First-principles data

KNaTiF6 in Pnma, no. 62; DFT (r2SCAN); magnetic moment per atom: 0.0 Bohr magnetons per atom
Rb2NiSe3 in Cmcm, no. 63; DFT (r2SCAN); crystallographic density Dx: 4.28 g/cm3; energy relative to competing phases: 7 meV/atom; cohesive energy: 3.17 eV atom⁻¹
SbAsTe3 in C2/m; r²SCAN+rVV10; V/N: 31 Å3/atom
monoclinic arsenic tritelluride; diffusion Monte Carlo on cohesion (with LDA's fixed nodes); DMC atomization energy per atom: 2.59 eV atom⁻¹ [experimental value: cohesive energy = 2.64 eV per atom (heats of formation)]
SrCa2BiN3 in Imm2, no. 44; DFT (r2SCAN); magnetic moment per atom: 0.0 Bohr magnetons per atom
NiPtF6 in Fm-3m, no. 225; DFT (r2SCAN); V/N: 15 Å3/atom [experimental value: NiPtF6 (R-3): volume = 12.00 Å³/atom (diffraction)]
Ru2InSb5 in P2_1, no. 4; r²SCAN+rVV10; computed energy band gap: 0.1 eV
D022 MoNi3; DFT (r2SCAN); crystallographic density Dx: 9.77 g/cm3; cohesive energy: 4.92 eV atom⁻¹; density of states at the Fermi energy: 0.754 per eV per atom
Ba2HfO4 in I4/mmm, no. 139; DFT (r2SCAN); modulus of elasticity in shear: 62 GPa; modulus of elasticity: 159 GPa
BiGaZrO5 in P2_1/c, no. 14; r²SCAN+rVV10; V/N: 13 Å3/atom
LaY2H6 in Immm, no. 71; the RPA on formation and cohesion (on r²SCAN's orbitals); RPA-calculated E_form: -0.72 eV atom⁻¹
Sc2MoO6 in P-31m; DFT (r2SCAN); magnetic moment per atom: 0.0 Bohr magnetons per atom
FeCrTe5 in Pnnm, no. 58; r²SCAN+rVV10; ΔHf: -0.2 eV atom⁻¹
Cu3Si (tricopper silicide) in I4/mmm, no. 139, ISPIN = 1; DFT (r2SCAN); ΔHf: 0.0 eV atom⁻¹ [experimental value: Cu3Si (phase not stated): formation enthalpy = -13.6 kJ/mol, or -0.0352 eV/atom]
Ni2ScRuO6 in R3, no. 146; r²SCAN+U (remark: with a gain too small to trust); twist rate of the spin spiral: 117 ° per nm; spin-spiral period: 31 Å; deviation from collinearity of the nearest mutually rotated spins in the spin spiral: 51 deg
PbCrO4 in P21/c; r²SCAN+rVV10; V/N: 14 Å3/atom [experimental value: volume = 14.62 Å³/atom (diffraction)]
LaNbO3 in Pnma; DFT (r2SCAN); bulk elastic modulus: 180 GPa
monoclinic CuO in C2/c, double counting: fixed, bands: pbesol, kelvin: 600; PBEsol+DMFT at 600 K with a fixed double counting, paramagnetic; largest long-lived local moment along one axis in paramagnetic DMFT: 0.73 Bohr magnetons; largest unscreened (instantaneous) local moment along one axis within DMFT: 0.88 Bohr magnetons
ThHf2Fe9(02-21) surface in R-3m, no. 166; DFT (r2SCAN); surface energy: 2.2 J/m^2
MgTeO4 in P2_1/c, no. 14; r²SCAN+rVV10; bulk elastic modulus: 151 GPa
CdIn2SnAs4 in I-42m; r²SCAN+rVV10; V/N: 28 Å3/atom
SrCaFeNbO6 in Cc, no. 9; DFT (r2SCAN); modulus of elasticity in shear: 82 GPa; modulus of elasticity: 208 GPa
VCr2Cu in P4/nmm, no. 129; DFT (r2SCAN); V/N: 13 Å3/atom
MgScZr2O5N in P1; DFT (r2SCAN); magnetic moment per atom: 0.0 Bohr magnetons per atom
Al2BN3 in P2_1, no. 4; DFT (r2SCAN); magnetic moment per atom: 0.0 Bohr magnetons per atom
CuInSnGeAs4 in I-4, no. 82; HSE06 with spin-orbit coupling; SOC-induced band gap narrowing (HSE06): 0.11 eV
CaSc5Mn3 in P-1, no. 2; DFT (r2SCAN); ΔHf: 0.0 eV atom⁻¹
Ti4NbAl in P3m1, no. 156; DFT (PBEsol); crystallographic density Dx: 5.31 g/cm3; energy relative to competing phases: 56 meV/atom; density of states at the Fermi energy: 0.52 per eV per atom
BaZrNbSe5 in P1, no. 1; DFT (r2SCAN); maximum local magnetic moment: 0.54 Bohr magnetons; magnetisation μ0M: 0.00 T; absolute spin polarisation at the Fermi level: 0.00 %; FM stabilisation energy against the most favourable competing order: -6 meV per magnetic atom
beta-sodium metaaluminate; DFT (r2SCAN); crystallographic density Dx: 2.77 g/cm3; cohesive energy: 5.40 eV atom⁻¹ [experimental value: density = 2.693 g/cm³ (β)]
Li4ZnBeO4 in I-42m, no. 121; DFT (r2SCAN); magnetic moment per atom: 0.0 Bohr magnetons per atom
TlFeTe2 in P2_1/c, no. 14; r²SCAN+rVV10; modulus of elasticity in shear: 7 GPa; modulus of elasticity: 18 GPa